Calculated properties

Formula & Space group & Functional & Volume [Å³ per atom] & experimental value \\
\hline
Zr3Mn2Pd & P4/mmm, #123 & r2SCAN meta-GGA & 18.8 & - \\
Li4SrCu3F12 & Im-3 & r2SCAN meta-GGA & 10.2 & - \\
Ni2InSn & Pmmn & r2SCAN meta-GGA & 17.1 & - \\
K2VPN4 & I-4, #82 & r2SCAN meta-GGA & 14.5 & - \\
Sr2Ir3 & Cmce, #64 & r2SCAN meta-GGA & 22.8 & - \\
Cs3Li2PuBr9 & P-3m1, #164 & r2SCAN+rVV10 & 33.2 & - \\
MgIn5Ga2 & I4/mmm, #139 & r2SCAN meta-GGA & 23.8 & - \\
CaRh6Si3As & P-6m2, #187 & r2SCAN meta-GGA & 14.7 & - \\
RbCaScF6 & Imma, #74 & r2SCAN meta-GGA & 19.0 & - \\
SrAg2Al2 & I4/mmm, #139 & r2SCAN meta-GGA & 22.1 & - \\
ScCu6Al6 & Immm & r2SCAN meta-GGA & 13.8 & - \\
CoTiSe4 & P2/m, #10 & r2SCAN+rVV10 & 20.4 & - \\
Gd3ReO8 & P21/c, #14 & r2SCAN meta-GGA & 12.5 & volume 12.50 Å³/atom (diffraction) \\
CaRhGa2 & Pnma, #62 & r2SCAN meta-GGA & 18.7 & - \\
Sn2SF2 & C2/m, #12 & r2SCAN+rVV10 & 20.1 & - \\
Zn2RhO4 & P4122, #91 & r2SCAN meta-GGA & 10.9 & - \\
Tl4FeF6 & P4/mnc, #128 & r2SCAN+U & 20.0 & - \\
ScPd2Cd & Fm-3m, #225 & r2SCAN meta-GGA & 17.2 & - \\
Ca3Ni8In & R3m, #160 & r2SCAN meta-GGA & 14.6 & - \\
Na4TbY3S8 & R-3m, #166 & r2SCAN meta-GGA & 22.7 & - \\
YMgSn & Pnma, #62 & r2SCAN meta-GGA & 25.4 & - \\
Nb2InC & R3m & r2SCAN meta-GGA & 15.8 & - \\
La3RhAl3Ge2 & P-62m & r2SCAN meta-GGA & 22.6 & - \\
K3Ca2PtO6 & C2/m, #12 & r2SCAN meta-GGA & 14.7 & - \\